- Lu₃Sb₅O₁₂ (I4̄3m): r²SCAN calculated density 7.25 g/cm^3, formation energy ΔE_cp relative to the most competing phases -39 meV/atom, atomisation energy per atom 5.37 eV atom⁻¹
- monoclinic gallium sesquiselenide: r²SCAN modulus of rigidity (G) 23 GPa, Young's modulus (Y) 57 GPa [measured: Ga2Se3 (F-43m): Young's modulus 60.5 GPa (Berkovich nanoindentation)]
- Zr₅TaC₆ (C2/m): r²SCAN modulus of rigidity (G) 190 GPa, Young's modulus (Y) 454 GPa
- Co₄Ga₃Ge (R3), (213̄1) face: r²SCAN r²SCAN adsorption energy of H -0.43 eV, r²SCAN adsorption energy of S -1.71 eV, r²SCAN adsorption energy difference ΔE_H* − ΔE_S* 1.29 eV
- Sr32V7MoN32 (P1): r²SCAN bulk modulus B 69 GPa
- Dy₂Au₃Ga₅ (Cmc2₁), (100) face: r²SCAN WF 4.3 eV
- Zn2GaO2N (Cmc21), (010) surface: r²SCAN specific surface energy 1.3 J/m2
- Y₂Cu₂Pb (Cmmm): r²SCAN magnetic moment per atom 0.0 Bohr magnetons per atom
- TiIrCu (P6₃/mmc): r²SCAN ΔE_f -0.5 eV atom⁻¹
- BaMg₂O₃ (Immm), Cl interstitial (Clᵢ): r²SCAN, against HSE06's band edges position of the defect's donor level below E_CBM 2.65 eV, distance of the deepest charge transition level from the closer band edge 2.24 eV, E_A − E_V 2.24 eV
- La4O4S3 (Amm2): G₀W₀@r²SCAN (with r²SCAN's spin-orbit coupling added) computed G0W0+SOC direct band gap 3.94 eV, computed offset of the smallest direct gap above the band gap in G0W0 with SOC 0.00 eV
- Ca₃GeN₃ (R3̄): r²SCAN+rVV10 modulus of rigidity (G) 58 GPa, Young's modulus (Y) 141 GPa